Calculated properties

formula & space group & system & lab value & method & result \\
\hline
zinc-blende CdSe & F-43m & - & CdSe (P63mc): volume 28.05 Å³/atom (diffraction) & PET-OMat-S (machine-learned potential) & volume 29.9 Å³ per atom \\
Ag$_{2}$CrGaF$_{8}$ & Cmmm & neutral F-site vacancy (next to 1 Ga), 24 atoms/cell & - & DFT (r2SCAN) & largest shift of a host atom 0.282 Å \\
Mg$_{2}$ScPd$_{2}$(11-20) surface & P-3m1 & film thickness 9.0 Å & - & DFT (r2SCAN) & mean distance to the nearest neighbour 2.673 Å; distance between the film's outermost nuclei 6.743 Å; shortest distance between two atoms 2.615 Å \\
NbIrCu$_{4}$ & F-43m & Pd incorporated on the Cu sublattice, on 1 of 16 sublattice sites & - & DFT-PBEsol & density of states within about 0.4 eV of the Fermi level 0.421 states/eV per atom \\